Computed values

Formula  Symmetry  System  Functional  Result  observed
Al6Cu4CoIr  P2/m, #10  -  PBEsol  volume per atom 13.5 Å^3/atom  -
ordered SnS1.25Se0.75  Cm, #8  (001) in-plane biaxial strain of -3%  HSE06@PBE  calculated E_gap 1.08 eV  unstrained SnS1.25Se0.75 (alloy, P-3m1): optical gap = 1.71 eV (300 K, piezoreflectance)